Computed values

Within PBEsol+D3(BJ)-ATM, Cs2SnCl4I2 [I4/mmm, #139] is found to have a volume of 32.4 Å³ per atom. Within HSE06, NbW intermetallic [Fd-3m, #227] (ε_[001] = -2%, uniaxial) is found to have a volume of 16.4 Å³ per atom. WIrTiAl intermetallic [F-43m, #216] (in the NbIrTiAl lattice) was studied in HISS, where its magnetic moment equals 0.50 μB per atom. ordered AlP0.5Sb0.5 [R3m, #160] (under an applied pressure of 4 GPa) was studied in LDA, where its volume equals 22.8 Å³ per atom. Ra3CaO4 [Cmmm] was studied in HSE06, where its formation energy equals -2.40 eV per atom. Measurements on FeAs2 (Pnnm) find a volume of 15.24 Å³/atom (diffraction). loellingite iron diarsenide was studied in r2SCAN, where its volume equals 15.0 Å³ per atom. In4AlP2N3 [Imm2] was studied in PET-MAD-S 1.6 (machine-learned potential), where its bulk modulus equals 106 GPa. Cs2TiCl4Br2 [C2/m, #12] (in the Cs2HfCl4Br2 lattice) was studied in HSE06, where its lowest optical phonon at the zone centre (negative if imaginary) equals 30.26 cm⁻¹. Within PBEsol, ordered K0.8Li0.2I [R-3m, #166] is found to have an elastic constant C13 of 11.13 GPa, an elastic constant C33 of 22.59 GPa, an elastic constant C44 of 10.63 GPa, a Poisson's ratio (Hill average) of 0.319, a longitudinal speed of sound in a polycrystal of 2.512 km/s and a transverse speed of sound in a polycrystal of 1.296 km/s. Ge2C [I-4m2, #119] was studied in TPSS, where its theoretical band gap equals 0.00 eV. hafnium zirconium vanadium nitride (Hf2ZrVN4) [P-6m2, #187] was studied in HSE06, where its formation energy equals -1.47 eV per atom. As measured, SiC (3C, F-43m) has a smallest direct gap of 6.0 eV (298 K). 8H-carborundum was studied in PBEsol, where its theoretical smallest direct gap equals 2.754 eV. MgScRhSn [F-43m] was studied in r2SCAN, where its lowest optical phonon at the zone centre (negative if imaginary) equals 55.63 cm⁻¹. Ge2TeS2 [Cc, #9] was studied in HSE06, where its formation energy equals -0.15 eV per atom. Hf4N4SO [Cmmm, #65] was studied in WC (remark: doubtful: it includes the strain energy of another functional's geometry), where its formation energy equals -1.93 eV per atom. NbPt intermetallic [P2/m, #10] was studied in r2SCAN, where its density of states within about 0.2 eV of the Fermi level equals 0.533 states/eV per atom. Measurements on unstrained Sn (I41/amd) find an electron–phonon coupling constant of 0.6 (by McMillan's formula). Within PBEsol, β-Sn [I41/amd] (+1.5% uniaxial strain along [110]) is found to have an electron-phonon coupling constant λ of 0.781 and an electrons' mean free path at 300 K of 8.905 nm. ordered Mg3Ga0.5Al0.5 [Amm2, #38] was studied in LDA, where its volume equals 19.8 Å³ per atom. Within HSE06+D3(BJ), Zr3SeTe5 [P3m1, #156] is found to have a theoretical band gap of 0.00 eV. Within rVV10, Sn2GeSe6 [R-3, #148] is found to have a formation energy of -0.22 eV per atom. Na2In2SeTe3 [C2, #5] was studied in PBEsol, where its transverse speed of sound in a polycrystal equals 1.116 km/s and its elastic Debye temperature equals 114.2 K. Within SevenNet-l3i5 (machine-learned potential), BaPd2Ga [R-3m] is found to have a formation energy of -0.66 eV per atom. Within PBEsol, PtCoNi2Si2 [P4mm] (on the lattice of PtPdNi2Si2) is found to have a magnetic moment of 0.02 μB per atom. calcium tin oxide (Ca6SnO8) [Fm-3m, #225] was studied in MS1, where its electron effective mass equals 0.41 electron masses. Y2Ni2Sn intermetallic [Immm, #71] was studied in r2SCAN, where its density of states within about 0.2 eV of the Fermi level equals 0.669 states/eV per atom, its Drude plasma energy (mean over directions) equals 3.638 eV and its resistivity times mean free path, ρλ (mean over directions) equals 15.83 10⁻¹⁶ Ω m². titanium vanadium molybdenum nitride (Ti2VMoN2) [Imm2, #44] (ε_[001] = -2%, uniaxial) was studied in HISS+SOC, where its theoretical band gap equals 0.00 eV. ordered Ca0.25Sr0.75S [P4/mmm, #123] was studied in r2SCAN, where its lowest optical phonon at the zone centre (negative if imaginary) equals 65.26 cm⁻¹, its mean lattice thermal conductivity at 300 K equals 8.181 W/(m K), its lattice thermal conductivity across the c axis at 300 K equals 9.001 W/(m K), its lattice thermal conductivity along the c axis at 300 K equals 6.540 W/(m K) and its mean lattice thermal conductivity at 300 K with a single isotope of each element equals 8.252 W/(m K). wolframite nickel tungsten oxide (ε_biax = +3% in the (100) plane, all other strains zero) was studied in r2SCAN (remark: not the ground state), where its lowest optical phonon at the zone centre (negative if imaginary) equals 79.14 cm⁻¹. Within LDA, Cs2HgIBr3 [Immm, #71] is found to have a bulk modulus of 21 GPa. As measured, GaSe (R3m) has a band gap of 2.0 eV. Within rVV10, 3R-gallium monoselenide is found to have a theoretical band gap of 0.31 eV. Ta2WNb2 intermetallic [I4mm, #107] was studied in PBEsol (remark: without LO-TO splitting), where its highest zone-center phonon equals 217 cm⁻¹. Within r2SCAN, lutetium scandium gold oxide (LuScAu2O6) [P2/m, #10] (biaxial ε_∥ = +1.5%, (100) plane) is found to have a volume of 13.7 Å³ per atom.